Ge3 Pt1 Sr1 (space group I4mm), pH: 7 by a Pourbaix diagram (r²SCAN, with tabulated energies of ions and oxides) → energy above the Pourbaix hull at pH = 7 and E = −0.5 V 0.760 eV/atom, fraction of non-O, non-H atoms dissolved or released as gas at pH 7 and −0.5 V 70 %, volume of O-bearing solid corrosion products normalized to the volume of material consumed (pH 7, −0.5 V) 0.00